Simulation summary

B20 CoSi (space group P213), (001) surface, 11.1 Å film
functional: r2SCAN
work function: 4.54 eV
lab value: CoSi (P213): work function = 4.87 eV (polycrystal)

rhombohedral InAlPAs (space group R3m, no. 160), (11-20) surface plane, film 4.0 angstroms in thickness
functional: LDA
ionization energy: 5.73 eV

trigonal CdHg2SeTe2 (space group P3m1, no. 156), (11-20) surface plane, film 6.9 angstroms in thickness
functional: r²SCAN+rVV10
remark: doubtful: it includes the strain energy of another functional's geometry
surface energy: 0.31 J/m2

ZrN (space group I4/mmm)
functional: PBE
resistivity times mean free path, ρλ (along c): 6.818 10⁻¹⁶ Ω m²

tetragonal NbNO (space group I4_1md, no. 109), (100) surface plane, film 3.9 angstroms in thickness
functional: PBEsol
mean distance to the nearest neighbour: 1.924 Å
distance between the film's outermost nuclei: 3.557 Å
shortest distance between two atoms: 1.846 Å

beta-Y2Si2O7 (space group C2/m, no. 12), (110) surface plane, film 16.3 angstroms in thickness
functional: PBE
mean distance to the nearest neighbour: 1.751 Å
distance between the film's outermost nuclei: 15.13 Å
shortest distance between two atoms: 1.628 Å

tetragonal Ba2SbTaO6 (space group P4/mmm, no. 123)
functional: r2SCAN
density of states within about 0.4 eV of the Fermi level: 0.117 states/eV per atom

In3Al2P2As3 (space group R3m), (11-20) surface, 4.1 Å film
functional: PBEsol
electron affinity: 3.72 eV

cubic TiNbCo4 (space group F-43m, no. 216)
functional: PBEsol
lattice constant a: 6.592 Å

hexagonal WMoS4 (space group P-6m2, no. 187)
functional: B3LYP
theoretical widest gap near the Fermi level: 1.982 eV
theoretical gap between filled and empty levels: 1.982 eV
lab value: WMoS4 (alloy, P63/mmc): band gap = 1.4 eV (photoluminescence at ambient conditions)

rutile GeO2 (space group P4_2/mnm, no. 136), (100) surface plane, film 11.2 angstroms in thickness
functional: LDA
surface energy: 1.34 J/m2

monoclinic Be2Si2As3P (space group Pm, no. 6), gallium incorporated on the silicon sublattice (next to 2 As and 2 P), 1 out of 8
functional: RPBE
remark: doubtful: it includes the strain energy of another functional's geometry
substitution energy: -0.43 eV